r²SCAN+D3(BJ) predicts that C₅H₅N₃S (P-1) has a cell volume per atom of 10.4 Å^3/atom. PET-OMat-S (machine-learned potential) gives CuO₆TaV (P1) (remark: not the ground state) a cell volume per atom of 12.1 Å^3/atom. N12 gives Cd3ZnS3Te (P3m1) (+1% uniaxial strain along [11-20]) a cell volume per atom of 25.6 Å^3/atom. HSE06 gives YWN3 (C2/c) (at 2.5 GPa) a cell volume per atom of 14.6 Å^3/atom. BEEF-vdW predicts that N₂SiSnTi₄ (P-6m2) has a cell volume per atom of 13.5 Å^3/atom. WC predicts that Ca₆FNSi₂ (Fm-3m) has a cell volume per atom of 21.2 Å^3/atom. HSE06+D3 gives Cl₃Ge (R-3) (under 2 GPa) a cell volume per atom of 27.0 Å^3/atom. HSE06 predicts that Ag₄InSbSn₂ (I4/mmm) has a cell volume per atom of 23.9 Å^3/atom. PBEsol predicts that HfLa₂Rh₄Si₃ (P-4m2) has a cell volume per atom of 18.0 Å^3/atom. r2SCAN predicts that Mo₃NbTi₂ (R-3m) has a cell volume per atom of 17.2 Å^3/atom. PBEsol gives Ba₂Bi₂O₅ (Ima2) a cell volume per atom of 19.1 Å^3/atom. PET-OMat-S (machine-learned potential) gives Sc8In2AlGa (Imm2) a cell volume per atom of 22.2 Å^3/atom. PET-MAD-S 1.6+D3(BJ) (machine-learned potential) predicts that O₅PRbTi (Pna2₁) (under 2.5 GPa) has a cell volume per atom of 13.4 Å^3/atom. In the lab, O5PRbTi (Pna21) at ambient pressure shows a volume of 13.91 Å³/atom (293 K, diffraction). r²SCAN+D3(BJ) predicts that GaIn₃Se₂Te₂ (R3m) (-1.2% (0001) biaxial strain) has a cell volume per atom of 30.8 Å^3/atom. PET-OMat-S (machine-learned potential) predicts that B₄CoFe₂Ni (Pm) (Amm2 ordered phase) has a cell volume per atom of 7.9 Å^3/atom. PBEsol gives Sr2Ge3Se8 (C2/m) (at 1 GPa) a cell volume per atom of 25.7 Å^3/atom. N12 gives Mg₆ScY (P4/mmm) a cell volume per atom of 23.2 Å^3/atom. PET-OMat-S (machine-learned potential) predicts that NbVB2 (Amm2) has a cell volume per atom of 10.4 Å^3/atom. r2SCAN gives Ag₄In₃ (I4/mmm) (under 5 GPa) a cell volume per atom of 19.0 Å^3/atom. PBEsol predicts that CrFe₄Rh (F-43m) (remark: doubtful) has a cell volume per atom of 11.5 Å^3/atom. HSE06+D3 gives VPO₅ (vanadyl phosphate) (P4/nmm) a cell volume per atom of 11.8 Å^3/atom. Experimentally, VPO5 (Pnma) has a volume of 11.87 Å³/atom (diffraction). PET-OMAD-S (machine-learned potential) gives MgPb₄SSe₄ (I4/m) (+1% (001) biaxial strain) a cell volume per atom of 26.9 Å^3/atom. r2SCAN gives W5Mo4 (I4/mmm) (+4.5% uniaxial strain along [110]) a cell volume per atom of 16.2 Å^3/atom. r2SCAN gives CoSb₂O₆ (cobalt antimonate) (P-31m) a cell volume per atom of 11.5 Å^3/atom. When CoSb2O6 (P42/mnm) is measured, the volume is 11.14 Å³/atom (diffraction).